Simulation summary

B<sub>3</sub>As<sub>2</sub>Sb (space group Imm2) by DFT-LDA => mean atomic volume 14.7 Å3/atom
Fe7Co (space group Im-3m), Pt substituting for Co, 1 in 4 by MACE-MPA-0 (machine-learned potential) => energy of substitution -0.05 eV
AgAu (space group P4/mmm) by DFT-LDA => density 15.52 g/cm³, mean NN distance 2.826 Å, average distance from Ag to its 12 nearest neighbors 2.847 Å, average distance from Au to its 12 nearest neighbors 2.847 Å
Mn9Ag2IrN3 (space group P-3m1) by DFT (PBE) => density 8.340 g/cm³, mean NN distance 2.144 Å, a-axis lattice constant 5.617 Å, cell length c 6.882 Å, average distance from Ir to its 12 nearest neighbors 2.778 Å, average distance from Ag to its 12 nearest neighbors 2.826 Å
FeB-type TiSi (space group Pnma), (001) surface, 5.0 Å film by DFT (r2SCAN) => γ<sub>surf</sub> 2.53 J/m^2
Co (space group Fm-3m), Al substituting for Co, 1 in 27 by DFT (PBE) => a-axis lattice constant 3.523 Å, average of the 12 shortest interatomic distances from the doping site 2.533 Å, volume change per atom 0.686 %
Zn<sub>2</sub>Zr<sub>4</sub>NiPdIn<sub>2</sub> (space group Amm2) by DFT (PBE) => N(E) within ~0.4 eV of E<sub>F</sub> 0.653 states/eV per atom
Al, substitutional Ga dopant, 1/27 substitution by DFT (r2SCAN) => N(E) within ~0.4 eV of E<sub>F</sub> 0.383 states/eV per atom
TiTaRu<sub>2</sub>(110) slab (space group P4/mmm), 6.6 Å thick film by DFT-LDA (remark: doubtful: it includes the strain energy of another functional's geometry) => γ<sub>surf</sub> 2.89 J/m^2
SnGeS<sub>2</sub>Se<sub>2</sub> (space group Pm), 2D form, 1L by DFT-LDA (remark: doubtful: it includes the strain energy of another functional's geometry) => ΔH<sub>f</sub> -0.26 eV/atom
BaSrCuWO<sub>6</sub> (space group I-4) by DFT (PBE) => magnetic moment per atom 0.09 μB/atom
HfTe<sub>2</sub> (space group P-3m1) by DFT (r2SCAN) => N(E) within ~0.2 eV of E<sub>F</sub> 0.228 states/eV per atom, mean Fermi speed 4.632 10⁵ m/s
PbGeF<sub>4</sub> (space group P2<sub>1</sub>) by r2SCAN+rVV10 (remark: doubtful: it relaxed to a cell whose proportions differ from the given one's by over 8%) => ΔH<sub>f</sub> -2.41 eV/atom
LaCuOS(100) slab (space group P4/nmm), 8.0 Å thick film by DFT (PBE) => electron affinity χ 2.30 eV
In<sub>6</sub>Ga<sub>4</sub>Al<sub>2</sub>As<sub>9</sub>N<sub>3</sub> (space group P3m1) by DFT-LDA => computed energy band gap 0.00 eV
TiWCo4 (space group P-6m2) by vdW-DF-C09 => magnetic moment per atom 0.29 μB/atom
Hf<sub>3</sub>SSe<sub>3</sub>Te<sub>2</sub> (space group Cm), 2D form, 2 layers thick by PBE+D3(BJ) => N(E) within ~0.2 eV of E<sub>F</sub> 0.163 states/eV per atom
Si<sub>3</sub>C(11-20) slab (space group P3m1), 5.1 Å thick film by DFT (PBEsol) => work function φ 5.18 eV
δ-GaSe (space group P63mc), neutral Se vacancy (site 3 of 4), 48-atom cell by HSE06@PBE => computed maximum gap around the Fermi energy 0.866 eV, computed E<sub>gap</sub> (HOMO-LUMO) 0.866 eV [measured: GaSe (P63mc): band gap 3.0 eV (film, 2 layers, 77 K, scanning tunnelling spectroscopy)]
CoNiAl2 (space group P4/mmm), (110) surface, 9.9 Å film by DFT-LDA => γ<sub>surf</sub> 2.14 J/m^2
CdZnO<sub>2</sub> (space group R3m), neutral Zn self-interstitial, supercell of 28 atoms by DFT (r2SCAN) => displacement d<sub>max</sub> of the most displaced host atom 1.916 Å
AuBe (space group P213), In substituting for Au, 1 in 16 by DFT (PBEsol) (remark: doubtful) => energy of substitution 0.65 eV
RbAgO (space group I4/mmm) by DFT (PBEsol) => a-axis lattice constant 9.950 Å, cell length c 5.777 Å [measured: a = 10.025, c = 5.67 Å (diffraction)]
Cs<sub>3</sub>HF<sub>2</sub>(001) slab (space group Immm), 19.2 Å thick film by DFT-LDA => γ<sub>surf</sub> 0.43 J/m^2
ScAlO<sub>3</sub> (space group R32), F-on-O substitution (next to 2 Al and 2 Sc), 1/24 substitution by DFT (r2SCAN) (remark: doubtful: it includes the strain energy of another functional's geometry) => energy of substitution 1.90 eV
W, film with its surfaces parallel to the (110) planes, approximately 13 Å thick, with Co on the outermost W sites by DFT (PBEsol) => N(E) within ~0.2 eV of E<sub>F</sub> 1.191 states/eV per atom, spin polarization around the Fermi energy -38.18 %, largest on-site spin moment 1.006 Bohr magnetons
B<sub>4</sub>N<sub>3</sub>As (space group Pmm2), Zn-on-B substitution (next to 3 N), 1/16 substitution by DFT (PBEsol) => N(E) within ~0.4 eV of E<sub>F</sub> 0.036 states/eV per atom
W<sub>2</sub>SSe<sub>3</sub> (space group Pmc2<sub>1</sub>), 2D form, 2 layers thick by r2SCAN+D3(BJ) => harmonic average of the effective mass of holes over crystal directions 1.133 m_e
K<sub>3</sub>Au<sub>3</sub>Sb<sub>2</sub> (space group R-3m) by rVV10 => computed maximum gap around the Fermi energy 0.963 eV, computed E<sub>gap</sub> (HOMO-LUMO) 0.963 eV
β-H<sub>2</sub>CdO<sub>2</sub> by PBE+D3(BJ) => a-axis lattice constant 3.553 Å, cell length c 4.584 Å, density 4.852 g/cm³, mean NN distance 1.247 Å, average distance from Cd to its 6 nearest neighbors 2.331 Å [measured: a = 3.49, c = 4.69 Å (C6 type (CdI2)), density 4.79 g/cm³ (given as specific gravity)]
ZrS<sub>2</sub>(010) slab (space group P2<sub>1</sub>/c), 12.7 Å thick film by vdW-DF-cx => valence band maximum below the vacuum level 3.93 eV [measured: ZrS2 (P-3m1): ionisation energy 6.9 eV (single crystal, (001) face, photoemission threshold)]
LiTi<sub>3</sub>S<sub>6</sub> (space group P-3m1), neutral vacant Ti site (site 1 of 2), supercell of 30 atoms by PBE+D3(BJ) => N(E) within ~0.4 eV of E<sub>F</sub> 0.564 states/eV per atom